PET-OMat-S (machine-learned potential) gives Y3As4 (I-43d) (remark: without LO-TO splitting) a top zone-centre optical mode of 190 cm^-1.
PET-OMAD-S+D3(BJ) (machine-learned potential) predicts that β-BeO (+1% biaxial strain in the (001) plane) (remark: without LO-TO splitting) has a top zone-centre optical mode of 973 cm^-1. Experiment gives unstrained BeO (bromellite, P63mc) a highest zone-centre phonon of 1097 cm⁻¹ (Raman).
DFT (PBEsol) gives CaTaN2 (#141) (remark: without LO-TO splitting) a top zone-centre optical mode of 612 cm^-1.
PET-OMat-S (machine-learned potential) gives Ru3AlCo3 (R3m) (remark: not the ground state; without LO-TO splitting) a top zone-centre optical mode of 351 cm^-1.
DFT (PBEsol) gives Y3Ru2Zn4 (#12) (remark: without LO-TO splitting) a top zone-centre optical mode of 213 cm^-1.
PET-OMat-S (machine-learned potential) predicts that TaVSi3C5 (#156) (remark: without LO-TO splitting) has a top zone-centre optical mode of 813 cm^-1.
r2SCAN meta-GGA predicts that TiCrPd4 (#12) (remark: not the ground state; doubtful; without LO-TO splitting) has a top zone-centre optical mode of 243 cm^-1.
rVV10 gives C6H4S4 (P-1) (remark: without LO-TO splitting) a top zone-centre optical mode of 3141 cm^-1.
SevenNet-0 (machine-learned potential) gives BaOsSbO6 (#149) (remark: without LO-TO splitting) a top zone-centre optical mode of 610 cm^-1.
DFT (PBEsol) predicts that Hf2VSn (#123) (remark: without LO-TO splitting) has a top zone-centre optical mode of 208 cm^-1.
PET-OMat-S (machine-learned potential) gives Hf2Ta3N4 (P-3m1) (remark: without LO-TO splitting) a top zone-centre optical mode of 547 cm^-1.
PET-OMat-S (machine-learned potential) gives TaCrSi3C5 (#156) (remark: without LO-TO splitting) a top zone-centre optical mode of 812 cm^-1.
SevenNet-l3i5 (machine-learned potential) predicts that Pb2P2O5 (#71) (remark: without LO-TO splitting) has a top zone-centre optical mode of 815 cm^-1.
DFT-LDA predicts that C24H12B2N4S4 (#2) (at 2 GPa) (remark: without LO-TO splitting) has a top zone-centre optical mode of 3176 cm^-1.
HSE06 hybrid DFT predicts that SrPbO3 (#221) (remark: without LO-TO splitting) has a top zone-centre optical mode of 638 cm^-1.
MACE-MPA-0+D3(BJ) (machine-learned potential) predicts that TaOBr2I (#12) (remark: without LO-TO splitting) has a top zone-centre optical mode of 353 cm^-1.
SevenNet-l3i5 (machine-learned potential) predicts that Ag4NiPtSe4 (#8) (remark: without LO-TO splitting) has a top zone-centre optical mode of 250 cm^-1.
DFT-LDA predicts that Sc2BiS (R-3m) (remark: without LO-TO splitting) has a top zone-centre optical mode of 328 cm^-1.
PET-OMat-S (machine-learned potential) predicts that Y2Mn3CoPb4 (P-4m2) (remark: not the ground state; without LO-TO splitting) has a top zone-centre optical mode of 202 cm^-1.
r2SCAN meta-GGA gives B3AlSb4 (Amm2) (remark: without LO-TO splitting) a top zone-centre optical mode of 584 cm^-1.
PET-OMAD-S (machine-learned potential) gives Ag3TlTiS4 (#215) (remark: without LO-TO splitting) a top zone-centre optical mode of 391 cm^-1.
DFT (PBEsol) gives ScMnF5 (#15) (remark: without LO-TO splitting) a top zone-centre optical mode of 582 cm^-1.
PET-OMat-S (machine-learned potential) predicts that RbNaLiNiO2 (#119) (remark: without LO-TO splitting) has a top zone-centre optical mode of 634 cm^-1.
PET-OMAD-S (machine-learned potential) gives B2Al3N4P (I-4m2) (remark: without LO-TO splitting) a top zone-centre optical mode of 891 cm^-1.
rVV10 gives C12H10N2Te2 (#1) (at 1.5 GPa) (remark: without LO-TO splitting) a top zone-centre optical mode of 3047 cm^-1.
HSE06+D3(BJ) gives C10H4Br4N2 (#9) (remark: doubtful: the cell isn't fully relaxed; without LO-TO splitting) a top zone-centre optical mode of 3237 cm^-1.
MACE-MPA-0 (machine-learned potential) predicts that MnCoNi14 (Amm2) (remark: without LO-TO splitting) has a top zone-centre optical mode of 279 cm^-1.
MACE-MPA-0 (machine-learned potential) gives YPd2Mg3 (#191) (remark: without LO-TO splitting) a top zone-centre optical mode of 384 cm^-1.
DFT (PBEsol) gives CsTmO2 (R-3m) (remark: without LO-TO splitting) a top zone-centre optical mode of 454 cm^-1.
MACE-MPA-0 (machine-learned potential) predicts that NbMnNi2 (#139) (remark: without LO-TO splitting) has a top zone-centre optical mode of 249 cm^-1.
DFT (PBEsol) predicts that NaMoIn2F6 (Fm-3m) (remark: without LO-TO splitting) has a top zone-centre optical mode of 529 cm^-1.
DFT-LDA predicts that MoP (#194) (remark: without LO-TO splitting) has a top zone-centre optical mode of 472 cm^-1. As measured, MoP (P-6m2) has a highest zone-centre phonon of 409 cm⁻¹ (single crystal, Raman at room temperature).